Computed values

* VCu2 (P6/mmm): PBEsol+SOC theoretical band gap Eg 0.00 eV
* Y6PO12 (R-3): SevenNet-l3i5 (machine-learned potential) elastic constant C44 61.15 GPa, VRH Poisson's ratio 0.315, vL (polycrystal) 6.559 km s⁻¹, transverse elastic wave velocity in the polycrystal 3.409 km s⁻¹, Debye temperature (elastic) 480.5 K
* BaPbO3 (R-3): DFT-r2SCAN calculated density 7.455 g/cm^3, average nearest-neighbour interatomic distance 2.262 angstrom, lattice constant a 5.929 angstrom, lattice parameter c 17.23 angstrom, average bond length from Pb to its 6 closest atoms 2.208 angstrom [lab value: BaPbO3 (perovskite, Pm-3m): density 8.3 g/cm³]
* CuCd2GaSe4 (I-4), -1.2% biaxial strain in the (110) plane: DD-r2SCANH theoretical smallest direct gap 1.262 eV
* HfSi3O8 (C2/m): DFT-PBEsol theoretical band gap Eg 3.40 eV
* TaTiMo2P4 (Amm2): DFT-PBEsol room-temperature resistivity 29.3 μΩ cm
* CaAg5Mg (I-4m2): DFT-r2SCAN calculated density 7.243 g/cm^3, average nearest-neighbour interatomic distance 2.809 angstrom, lattice constant a 7.161 angstrom, lattice parameter c 5.399 angstrom, mean Mg-site bond distance (CN = 10) 2.878 angstrom
* KTaO3 (Pm-3m), +2.4% uniaxial strain along [001]: GW (G₀W₀@PBE) theoretical smallest direct gap 4.016 eV [lab value: unstrained KTaO3 (Pm-3m): smallest direct gap 4.15 eV (295 K, spectroscopic ellipsometry)]
* FePtCu2 (P4mm): r2SCAN+rVV10 theoretical band gap Eg 0.00 eV
* TiMoCN (Pmm2): MACE-MPA-0 (machine-learned potential) E_form -0.56 eV per atom
* Ca3S2BrCl (Cm): DFT-r2SCAN effective mass of electrons 0.62 m0
* RbWF6 (R-3): r2SCAN+rVV10 (remark: doubtful: the cells may be in different spin or electronic states, so their differences needn't come from the stated change) E_form -2.93 eV per atom [lab value: RbWF6 (phase not stated): formation enthalpy -2236 kJ/mol (single crystal)]
* Ga6AlN7 (I-4m2): GFN1-xTB (tight binding) (remark: without LO-TO splitting) maximum zone-center phonon frequency (no LO-TO splitting) 532 cm^-1
* HfNb2Te6 (P-31m): HSE06+D3(BJ) density of electronic states g(E) within roughly 0.4 eV on either side of the Fermi level 0.456 states/eV per atom, polycrystalline shear modulus in the Voigt-Reuss-Hill approximation 40.33 GPa, Hill-averaged Young's modulus 96.58 GPa, largest normal-mode wavenumber at the simulation cell's Brillouin-zone center 258.1 cm^-1, mixing enthalpy with respect to P-3m1 HfTe2 and P-3m1 NbTe2 32.48 meV per atom, VRH Poisson's ratio 0.197
* KN3 (R-3m): BLYP+D3(BJ) effective mass of electrons 1.22 m0
* CuAu2Zn (P4/mmm): MACE-MPA-0 (machine-learned potential) B0 124 GPa